formula  symmetry  system  functional  remark  volume [Å³/atom]  measured
Li3PO4  P-43m  -  LAK  -  15.2  Li3PO4 (Pnma): volume = 9.83 Å³/atom (diffraction)
Ga4SnSb2Te  I-42m  -  PET-OMAD-S (machine-learned potential)  -  28.9  -
In2AlGaS2Se2  Pm  -  r²SCAN+D3(BJ)  -  25.5  -
CdZr2N  R3m  -  PET-OMat-S (machine-learned potential)  -  17.8  -
HgZn2S2Se  Imm2  -  PET-OMat-S (machine-learned potential)  -  23.4  -
HfS3 (hafnium trisulfide)  P2_1/m  +3% [100] uniaxial strain  r²SCAN+D3(BJ)  -  20.8  -
Zr2Ti2BiSb  I4mm  -  DFT (PBEsol)  -  20.6  -
PdPt2TeS5  Cm  -  SCAN+rVV10  -  19.6  -
spinel silicon nitride  -  ε_biax = +2% in the (111) plane  r2SCAN meta-GGA  -  8.5  unstrained Si3N4 (P63/m): volume = 10.42 Å³/atom (diffraction)
Rh2CuAl3  Cmmm  -  r²SCAN-L  -  13.3  -
AlB2-type tungsten diboride  -  -  DFT (PBEsol)  -  8.7  volume = 8.03 Å³/atom (diffraction)
CuBO2  I-42d  -  MACE-MPA-0 (machine-learned potential)  -  8.5  -
CuRh2Al  Fm-3m  -  LAK  -  13.5  -
Pt8Ni2ZnHg  I4/mmm  -  HSE06 hybrid DFT  -  14.9  -
wurtzite MgO  P63mc  -  BLYP  -  12.7  MgO (Fm-3m): volume = 9.34 Å³/atom (diffraction)
NbTaMo4  Cmmm  -  PET-OMat-S (machine-learned potential)  -  16.5  -
Fe2BiSbO8  Immm  -  DFT (PBEsol)  not the ground state; doubtful  11.2  -
Au2GeSe2Te  Imm2  -  r2SCAN meta-GGA  -  27.0  -
FeAlGa  Fdd2  -  B3PW91  -  12.6  -
BSe  Fmm2  -  optPBE-vdW  -  17.2  -
PdCd  Pm-3m  -  optB88-vdW  -  17.7  PdCd (P4/mmm): volume = 16.64 Å³/atom (diffraction)
SnSiGe2  R3m  ε_biax = +3% in the (0001) plane  GFN1-xTB (tight binding)  -  26.4  -
NbPd2Pt  I4/mmm  -  DFT (PBEsol)  -  15.1  -
ZrMoS4  Cm  -  rVV10  -  20.3  -
NiAs-type ScTe  P63/mmc  -1.5% uniaxial strain along [11-20]  PET-MAD-S 1.6 (machine-learned potential)  -  25.6  -
3R-niobium diselenide  -  -1.5% [11-20] uniaxial strain  rVV10  -  22.6  unstrained NbSe2 (R3m): volume = 21.62 Å³/atom (diffraction)
Al2NP  Pmn21  +3% biaxial strain in the (001) plane  PET-OMAD-S (machine-learned potential)  -  15.1  -
MgYCuAsP  Cm  -  r²SCAN+D3(BJ)-ATM  -  19.5  -
Hf2TiRh3  P4/mmm  -  DFT-LDA  -  15.6  -
Ca2VO3  Immm  -1.6% uniaxial strain along [010]  DFT (PBEsol)  -  11.7  -
FeCo3Pt2  P2/m  -  PET-OMat-S (machine-learned potential)  -  12.8  -
ScZr3C  Pm-3m  -  r2SCAN meta-GGA  -  20.0  -